Computed values

At the r²SCAN level, Cd3ZnSeTe3 in R3m (at 0.5 GPa) shows an electron band mass of 0.10 m_0. At the PBE+D3 level, ordered Mg₀.₂₅Zn₀.₇₅S in No. 8 shows an electron band mass of 0.19 m_0. According to MACE-MPA-0+D3(BJ) (machine-learned potential), SnSi₂O₆ in No. 5 (-1% [100] uniaxial strain) has an E_strained − E_unstrained of 0.224 meV/atom and a uniaxial tensile stress (negative in compression) of -0.506 GPa. At the AM05 level, Tl₃Br₂I in No. 187 (uniaxial strain ∥ [0001]: +1%, transverse dimensions constant) shows an ε_∞ (isotropic average) of 5.414 and a zero-frequency electronic refractive index (directional average) of 2.327. At the LAK level, cuprostibite (Cu₂Sb) (remark: doubtful: it includes the strain energy of another functional's geometry) shows an E_f of 0.1 eV per atom. Measurements on Cu2Sb (P4/nmm) find a formation enthalpy of -12 kJ/mol (thermochemical compilation). According to TPSS, ordered Sn₀.₅Si₀.₅O₂ in No. 14 has a m_h* (harmonic average over directions) of 1.426 m_0. According to r²SCAN, Pb₂WO₅ in No. 12 has a softest optical mode frequency at q = 0 (negative if unstable) of 32.29 cm⁻¹, an ε_∞ (isotropic average) of 4.198 and a zero-frequency electronic refractive index (directional average) of 2.049. According to PBE, GeSi₂O₆ in No. 21 (+3% [001] uniaxial strain) (remark: doubtful) has a m_h* (harmonic average over directions) of 2.386 m_0. At the PBEsol level, Mn₃Pt in No. 115 (-1.5% equibiaxial strain in (001)) shows a strain component in the direction normal to (001) of 1.184 %. At the MACE-MPA-0 (machine-learned potential) level, SnSi₁₁ in No. 156 shows a C44 of 35.61 GPa, an isotropic Poisson ratio (VRH) of 0.272, an empirical Vickers hardness estimate of 6.493 GPa, a polycrystalline longitudinal sound velocity of 7.085 km s⁻¹, a transverse sound velocity v_t of the polycrystalline aggregate of 3.966 km s⁻¹ and a Debye temperature from elastic constants of 471.6 K. At the GLLB-SC level, Ba2SrSn3O9 in P4/mmm (+1.5% biaxial strain in the (001) plane) shows a calculated direct gap E_g,dir of 3.289 eV. According to r²SCAN, Ga₃O₄ in No. 227 (+0.8% [001] uniaxial strain) has a density of states N(E) averaged over approximately E_F ± 0.4 eV of 0.203 states/eV per atom, an E_strained − E_unstrained of 0.301 meV/atom and a uniaxial tensile stress (negative in compression) of 1.109 GPa. At the SevenNet-l3i5 (machine-learned potential) level, ordered ZnS₀.₅Se₀.₅ in No. 156 shows an E_f of -0.7 eV per atom. According to PBEsol, FePt2Pd in P4/mmm (on the lattice of FePt2Ni) has a softest optical mode frequency at q = 0 (negative if unstable) of 136.7 cm⁻¹. At the SevenNet-0 (machine-learned potential) level, rhombohedral LiNbO₃ in No. 161 (uniaxial strain ∥ [112̄0]: +2.4%, transverse dimensions constant) shows a softest optical mode frequency at q = 0 (negative if unstable) of 131.2 cm⁻¹. At the EAM (force field) level, NiAl₅ in No. 12 (-4.5% [100] uniaxial strain) shows an E_strained − E_unstrained of 11.78 meV/atom and a uniaxial tensile stress (negative in compression) of -5.546 GPa. At the PBEsol level, 2H-GaP (-2.4% [0001] uniaxial strain) (remark: doubtful) shows an ε_∞ (isotropic average) of 10.31. Experimentally, unstrained GaP (cubic, F-43m) has an electronic permittivity of 9.11. At the PBEsol level, MnNi₂Si in No. 131 (remark: not the ground state) shows a volumetric mass density of 7.433 g cm⁻³, a mean nearest-neighbour distance of 2.397 Å, an a of 5.870 Å and a unit cell dimension c of 5.198 Å. At the SevenNet-l3i5 (machine-learned potential) level, ordered Mg₀.₅Zn₀.₅O in No. 156 (-4.5% (0001) biaxial strain, out-of-plane dimension fixed) shows an E_strained − E_unstrained of 48.85 meV/atom and a mean in-plane stress σ_∥ (positive = tensile) of -15.41 GPa. According to PBE, orthorhombic tridymite (SiO₂) in No. 20 (-3% [010] uniaxial strain) (remark: doubtful) has a m_h* (harmonic average over directions) of 2.056 m_0. According to PBE, V₂CoP₂ in No. 58 has an a of 7.280 Å, a unit-cell parameter b of 10.42 Å and a unit cell dimension c of 3.267 Å. At the PBEsol level, wurtzite InAs in P63mc (+1% biaxial strain in the (11-20) plane, other dimensions held) shows a mean nearest-neighbour distance of 2.650 Å, a distance from arsenic to the closest atom in its first coordination shell of 2.650 Å and a d_max from As to its first coordination shell of 2.665 Å. At the LDA level, WTi3O8 in Cm (-1.6% biaxial strain in the (001) plane) shows an average volume per atom of 11 Å³/atom. At the LDA level, MoBC in P-6m2 shows a density of states N(E) averaged over approximately E_F ± 0.2 eV of 0.461 states/eV per atom and an average Fermi velocity of 5.870 10⁵ m/s. According to WC, K₂Nb₂O₃Se₃ in No. 160 (remark: doubtful: it includes the strain energy of another functional's geometry) has an E_f of -1.6 eV per atom. According to PBE, MnFeAs in No. 189 (+3% (101̄0) biaxial strain, out-of-plane dimension fixed) has a mean nearest-neighbour distance of 2.470 Å, a distance from arsenic to the closest atom in its first coordination shell of 2.401 Å and a d_max from As to its first coordination shell of 2.638 Å. According to PBE+D3(BJ), Mo3ReS8 in P-6m2 (at 1 GPa) has an a of 3.135 Å, a unit cell dimension c of 23.70 Å, a volumetric mass density of 6.015 g cm⁻³, a mean nearest-neighbour distance of 2.395 Å, a distance from rhenium to the closest atom in its first coordination shell of 2.394 Å and a d_max from Re to its first coordination shell of 2.394 Å. According to r²SCAN, Sr₂PdO₃ in No. 71 has an average volume per atom of 15 Å³/atom. In experiments on it, the volume is 15.10 Å³/atom (diffraction). At the PBEsol level, a free-standing 2D crystal of SnTe shows a calculated direct gap E_g,dir of 0.529 eV. At the PBE level, ordered CsSn₀.₅Ge₀.₅Br₃ in No. 123 shows a calculated bandgap energy of 0.5 eV. When CsSn0.5Ge0.5Br3 (alloy, Pm-3m) is measured, the band gap is 1.9 eV (diffuse reflectance). According to PET-OMAD-S (machine-learned potential), TiIn in No. 123 has a softest optical mode frequency at q = 0 (negative if unstable) of 168.4 cm⁻¹. At the WC level, rhombohedral Al₄C₃ (+1.5% equibiaxial strain in (0001)) (remark: doubtful) shows an electron band mass of 0.34 m_0.